Simulation summary

With DFT-LDA, we obtain for Hf<sub>2</sub>RhCu<sub>3</sub> in P4mm a calculated band gap E<sub>g</sub> of 0.00 eV.
With HSE, we obtain for BaSr<sub>2</sub>Mg in P4/mmm an atomic volume of 50.1 Å³ per atom.
With HSE, we obtain for BeCdGe<sub>2</sub>As<sub>4</sub> in I-4 (-2% uniaxial strain along [001]) (remark: without LO-TO splitting) an ω<sub>max</sub>(Γ) of 481 cm-1.
Calculations on niobium (Nb) in Fddd with r²SCAN yield a density of states within about 0.2 eV of the Fermi energy of 1.073 states/eV per atom and a Fermi velocity averaged over the Fermi surface of 5.731 10⁵ m/s.
Calculations on AlC2 in P6/mmm (on the lattice of AlB2) with DFT-LDA (remark: without LO-TO splitting) yield an ω<sub>max</sub>(Γ) of 366 cm-1.
With PET-OMAD-S (machine-learned potential), we obtain for In5GaS8 in I-4 an atomic volume of 23.1 Å³ per atom.
Calculations on Hf<sub>3</sub>PtS<sub>3</sub>Se<sub>5</sub> in P3m1 with rVV10 yield a heat of formation of -1.16 eV per atom.
Calculations on Ca<sub>2</sub>Zn<sub>3</sub>CdSe<sub>4</sub>Te<sub>2</sub> in P1 with GGA-PBEsol yield a lowest ω<sub>opt</sub>(Γ) (< 0 if imaginary) of 39.87 cm-1, an ε<sub>∞</sub> (isotropic average) of 7.745 and a static refractive index n(0) averaged over directions of 2.783.
Calculations on CuInGeO4 in I-4 with MS-PBEl (remark: doubtful: it includes the strain energy of another functional's geometry) yield a heat of formation of -1.14 eV per atom.
Calculations on Ba<sub>4</sub>MgAl in P4/mmm with HSE yield a heat of formation of -0.07 eV per atom.
With r²SCAN, we obtain for LiAg<sub>2</sub>NbS<sub>4</sub> in P-42m a CBM effective mass of 1.35 m₀.
Calculations on platinum (Pt) with v2-sregTM yield a calculated band gap E<sub>g</sub> of 0.00 eV. Experiment gives it a band gap of 0 eV (a metal, no gap).
With PET-OMat-S (machine-learned potential), we obtain for La2PSe in P4/mmm an atomic volume of 28.0 Å³ per atom.
With rev-vdW-DF2, we obtain for PtAuGa in P6<sub>3</sub>/mmc (on the lattice of PtNiGa) a density of states within about 0.2 eV of the Fermi energy of 0.310 states/eV per atom.
With HISS, we obtain for Sr<sub>3</sub>Ga<sub>2</sub>O<sub>6</sub> in I4/mmm an atomic volume of 13.4 Å³ per atom.
Calculations on VCu<sub>7</sub> in Fm-3m with r2SCAN+rVV10 yield an atomic volume of 11.9 Å³ per atom.
Calculations on phosphorus (P) in R-3m with HSE06+D3(BJ) yield a calculated band gap E<sub>g</sub> of 2.40 eV. Measurements on P (A17, Cmce) find a band gap of 0.3 eV.
With r²SCAN, we obtain for zinc-blende aluminum phosphide (+3.6% uniaxial strain along [111], other dimensions held) an ε(0) of 9.7. Experimentally, unstrained AlP (F-43m) has a static permittivity of 9.8 (compilation).
With r²SCAN, we obtain for Li<sub>2</sub>LaYTe<sub>4</sub> in P2/m an atomic volume of 30.6 Å³ per atom.
With B1WC, we obtain for ordered AlP<sub>0.8</sub>Sb<sub>0.2</sub> in I-4 (-1.5% biaxial strain in the (001) plane) a calculated band gap E<sub>g</sub> of 2.00 eV.
With HSE, we obtain for Cu<sub>2</sub>AgC<sub>3</sub>N<sub>3</sub>S<sub>3</sub> in Cm an atomic volume of 19.6 Å³ per atom.
With HSE, we obtain for Ga<sub>2</sub>AlNSb<sub>2</sub> in Imm2 an atomic volume of 21.2 Å³ per atom.
With GGA-PBEsol, we obtain for ScTiP2 in P4/mmm an atomic volume of 16.4 Å³ per atom.
Calculations on Au<sub>2</sub>CdSiSe<sub>2</sub>Te<sub>2</sub> in C2 with GGA-PBEsol yield a heat of formation of -0.13 eV per atom.
With BLYP, we obtain for SrNiZnGe2 in I4mm an atomic volume of 21.0 Å³ per atom.
Calculations on Ti2PtPdGa2 in P-6m2 (at 16 GPa) with HSE yield a lowest ω<sub>opt</sub>(Γ) (< 0 if imaginary) of 52.75 cm-1.
Calculations on RbCu<sub>2</sub>VS<sub>4</sub> in Ama2 (+4.5% shear strain between [100] and [010]) with HSE yield a calculated smallest valence-to-conduction band gap at the same k-point of 2.268 eV, a strain energy of 0.904 meV/atom and a shearing stress of 0.276 GPa. As measured, unstrained RbCu2VS4 (Ama2) has a band gap of 1.45 eV (optical measurement).
Calculations on Ni5Ag in P4/mmm with EAM (force field) yield an atomic volume of 12.1 Å³ per atom.
With PET-OMAD-S (machine-learned potential), we obtain for SbTe<sub>5</sub> in P2/m a heat of formation of -0.04 eV per atom.
Calculations on LiAgZnBr₄ in I4̄ with GGA-PBEsol yield an ε<sub>∞</sub> (isotropic average) of 3.689, a static refractive index n(0) averaged over directions of 1.921 and an optical birefringence (extraordinary minus ordinary) of 0.030.
Calculations on zinc-blende MgSe in F-43m (+1.2% biaxial strain in the (111) plane) with TM yield a calculated band gap E<sub>g</sub> of 2.81 eV. In the lab, unstrained MgSe (zincblende, F-43m) shows a band gap of 4.0 eV.
Calculations on Ti<sub>2</sub>FeIr<sub>2</sub>CuGa<sub>2</sub> in P-4m2 with r²SCAN (remark: without LO-TO splitting) yield an ω<sub>max</sub>(Γ) of 321 cm-1.